1. Ga1 Sb3 Se2 Te4, 2D sheet: PBE lattice constant a 4.184 Å, length of lattice vector b 7.224 Å, separation of the outermost nuclei along the surface normal 6.930 Å
2. gallium aluminum oxide GaAlO3 [R-3], (10-11) surface, film thickness 12.1 Å: optB88-vdW ionisation energy 7.25 eV
3. spinel CdGa2O4 [Fd-3m], neutral H interstitial, 28-atom cell, from the pure elements: PW91 (remark: doubtful: it includes the strain energy of another functional's geometry) formation enthalpy 1.44 eV
4. Mo1 S3 Se1 W1 [P3m1], neutral Se-on-S antisite defect (Se_S) (site 2 of 3), supercell size: 24 atoms, reference: pure elements: PBE (remark: doubtful: it includes the strain energy of another functional's geometry) formation enthalpy 0.50 eV
5. europium sulfide EuS [Fm-3m]: PBEsol volume per atom 23.3 Å³ per atom [expt.: volume = 26.58 Å³/atom (diffraction)]
6. Cs1 Rb1 S8 Sb4 [P1]: PET-MAD-S 1.6+D3(BJ) (machine-learned potential) (remark: doubtful: it relaxed to a cell whose proportions differ from the given one's by over 8%) volume per atom 27.5 Å³ per atom
7. C1 Hf4 N3 [I4/mmm], neutral vacant N site (Va_N) (site 1 of 2), supercell size: 32 atoms: r2SCAN average outward breathing displacement of the defect's nearest neighbours 0.040 Å, largest displacement magnitude among host-lattice atoms 0.049 Å
8. yttrium bromide YBr3 [C2/m]: PBE+D3(BJ) volume per atom 34.3 Å³ per atom